## orthorhombic ordered Rh<sub>3</sub>As<sub>1.5</sub>P<sub>0.5</sub> (space group Fmm2)
SCAN results
remark: doubtful: it includes the strain energy of another functional's geometry
formation energy: -0.6 eV per atom

## triclinic CuInSnTe<sub>3</sub>Se (space group P1)
PBE0-1/3 results
calculated smallest direct gap: 2.436 eV

## cubic ordered CsMg<sub>0.5</sub>Cd<sub>0.5</sub>Br<sub>3</sub> (space group Fm-3m)
HSE06 hybrid DFT results
lattice constant a: 10.97 Å
density: 4.441 g/cm³
mean distance to the nearest neighbour: 2.939 Å

## beta-vanadium pentoxide (space group P2<sub>1</sub>/m), +2.4% biaxial strain parallel to (001)
PET-OMAD-S+D3(BJ) (machine-learned potential) results
volume: 11 Å³ per atom
expt.: unstrained V2O5 (Pmmn): volume 12.65 Å³/atom (diffraction)

## trigonal silver aluminate (space group P3m1)
HSE06 hybrid DFT results
formation energy: -2.0 eV per atom

## orthorhombic AuHg<sub>2</sub>BSe<sub>2</sub>S<sub>2</sub> (space group Pmn2<sub>1</sub>)
DFT (PBEsol) results
hole mass (harmonic mean over directions): 0.513 m_e
shear modulus (Hill average): 19.64 GPa
Young's modulus (Hill average): 52.69 GPa
Poisson's ratio (Hill average): 0.342
longitudinal speed of sound in a polycrystal: 3.207 km/s

## RbC2O2 (space group C2/m), on the lattice of CsC2O2
HSE06 hybrid DFT results
calculated smallest direct gap: 4.360 eV

## cubic Rh<sub>3</sub>Ga (space group Pm-3m)
DFT-LDA results
bulk modulus: 261 GPa

## orthorhombic Ga<sub>5</sub>N<sub>4</sub>As (space group Imm2)
HSE06 hybrid DFT results
formation energy: -0.3 eV per atom

## CrRh4 (space group I4/mmm)
r2SCAN meta-GGA results
lowest optical phonon at the zone centre (negative if imaginary): 102.6 cm⁻¹

## monoclinic AuSnIn<sub>2</sub> (space group Pm)
SevenNet-0 (machine-learned potential) results
volume: 26 Å³ per atom

## hexagonal MoVTe<sub>4</sub> (space group P-6m2), -3% [1-100] uniaxial strain
HSE06 hybrid DFT results
magnetic moment: 0.2 μB per atom

## orthorhombic Ir<sub>3</sub>Mg (space group Cmmm)
vdW-DF-cx results
volume: 14 Å³ per atom

## orthorhombic Mo<sub>4</sub>W<sub>3</sub>Al (space group Pmmm), in the unit cell of Ta<sub>4</sub>W<sub>3</sub>Al
DFT (PBEsol) results
electron-phonon coupling constant λ: 0.640
electrons' mean free path at 300 K: 3.274 nm

## tetragonal strontium orthogermanate (space group I4/mmm)
HSE06+BSE results
refractive index at 589 nm with excitons: 2.045

## MgInBi (space group F-43m)
HSE06 hybrid DFT results
remark: doubtful: the gap is so narrow that the bands may be crossed or inverted
calculated smallest direct gap: 0.020 eV